Compound & Space group & Case & Theory & Result & observed \\
\hline
Al2Ni & P21/m, #11 & - & PBE & lattice constant a 4.464 Å; lattice constant b 2.805 Å; lattice constant c 6.580 Å; density 4.545 g/cm³; mean distance to the nearest neighbour 2.501 Å; β of the conventional cell 92.54 ° & - \\
AlCuAgPt & Pmmm, #47 & -1% axial strain in the [010] direction & r2SCAN & lattice constant a 3.605 Å; lattice constant b 3.849 Å; lattice constant c 4.152 Å; density 11.34 g/cm³; mean distance to the nearest neighbour 2.637 Å; shortest distance from Cu to its first shell of neighbours 2.637 Å & - \\
Ba2TiSnO6 & P4/mmm & -1% biaxial strain in the (110) plane & LDA & lattice constant a 4.026 Å; lattice constant c 7.952 Å; density 6.922 g/cm³; mean distance to the nearest neighbour 2.139 Å; shortest distance from Ti to its first shell of neighbours 1.914 Å; longest distance from Ti to its first shell of neighbours 2.013 Å & - \\
scheelite-type RuKO4 & - & - & PBEsol & lattice constant a 5.628 Å; lattice constant c 12.58 Å; density 3.404 g/cm³; mean distance to the nearest neighbour 1.900 Å; shortest distance from Ru to its first shell of neighbours 1.729 Å; longest distance from Ru to its first shell of neighbours 1.729 Å & a = 5.609, c = 12.991 Å (scheelite type, X-ray diffraction), density = 3.32 g/cm³ \\
Sn2Ge3S2Te3 & Cm, #8 & -0.8% axial strain in the [010] direction & r2SCAN & lattice constant a 7.758 Å; lattice constant b 4.127 Å; lattice constant c 17.04 Å; density 5.518 g/cm³; mean distance to the nearest neighbour 2.711 Å; shortest distance from Sn to its first shell of neighbours 2.717 Å & - \\
Ni3PdGe4 & Pm, #6 & +1% axial strain in the [010] direction & PBE & lattice constant a 5.487 Å; lattice constant b 3.554 Å; lattice constant c 5.955 Å; density 8.193 g/cm³; mean distance to the nearest neighbour 2.396 Å; shortest distance from Ni to its first shell of neighbours 2.332 Å & - \\
VZrSe2Te2 & - & two-dimensional crystal & PBEsol & lattice constant a 3.631 Å; lattice constant b 6.231 Å; mean distance to the nearest neighbour 2.605 Å; height between the outermost atoms 3.450 Å; shortest distance from Te to its first shell of neighbours 2.738 Å; longest distance from Te to its first shell of neighbours 2.893 Å & - \\
W4Se5Te3 & Pm & - & rev-vdW-DF2 & lattice constant a 5.859 Å; lattice constant b 3.391 Å; lattice constant c 13.63 Å; density 9.281 g/cm³; mean distance to the nearest neighbour 2.593 Å; β of the conventional cell 90.85 ° & - \\
GaIn3N4 & P3m1, #156 & - & PBE & lattice constant a 3.493 Å; lattice constant c 11.37 Å; density 6.498 g/cm³; mean distance to the nearest neighbour 2.098 Å; shortest distance from N to its first shell of neighbours 1.952 Å; longest distance from N to its first shell of neighbours 2.204 Å & - \\
Hf3ScTi4Si8 & Pm & +0.8% biaxial strain in the (001) plane & PBEsol & lattice constant a 6.771 Å; lattice constant b 3.698 Å; lattice constant c 10.15 Å; density 6.512 g/cm³; mean distance to the nearest neighbour 2.521 Å; shortest distance from Hf to its first shell of neighbours 2.662 Å & - \\
PdCo2Fe & P4mm, #99 & ε_biax = +2.4% in the (110) plane & PBE & lattice constant a 2.628 Å; lattice constant c 7.290 Å; density 9.254 g/cm³; mean distance to the nearest neighbour 2.489 Å; shortest distance from Fe to its first shell of neighbours 2.515 Å; longest distance from Fe to its first shell of neighbours 2.752 Å & - \\
A-site-ordered perovskite BaLaCo2O6 & P4/mmm & - & PBE & lattice constant a 3.917 Å; lattice constant c 7.655 Å; density 6.928 g/cm³; mean distance to the nearest neighbour 2.091 Å & a = 3.9, c = 7.716 Å (X-ray powder diffraction) \\
Sn3Se4S2 & - & two-dimensional crystal & PBEsol & lattice constant a 6.485 Å; lattice constant b 11.23 Å; mean distance to the nearest neighbour 2.630 Å; height between the outermost atoms 3.204 Å & - \\
Al2NiRh & P4/mmm, #123 & ε_biax = -2.4% in the (001) plane & PBEsol & lattice constant a 2.860 Å; lattice constant c 6.021 Å; density 7.267 g/cm³; mean distance to the nearest neighbour 2.503 Å; shortest distance from Al to its first shell of neighbours 2.485 Å; longest distance from Al to its first shell of neighbours 3.132 Å & - \\
Nb2TaSrC6 & Cm, #8 & ε_biax = -3.6% in the (010) plane & PBE & lattice constant a 6.666 Å; lattice constant b 11.97 Å; lattice constant c 3.236 Å; density 7.131 g/cm³; mean distance to the nearest neighbour 1.719 Å; shortest distance from Sr to its first shell of neighbours 2.647 Å & - \\
GaIn3Te4 & P3m1, #156 & ε_biax = -1% in the (0001) plane & PBE+D3(BJ) & lattice constant a 4.208 Å; lattice constant c 17.48 Å; density 5.729 g/cm³; mean distance to the nearest neighbour 2.754 Å; shortest distance from Ga to its first shell of neighbours 2.620 Å; longest distance from Ga to its first shell of neighbours 2.724 Å & - \\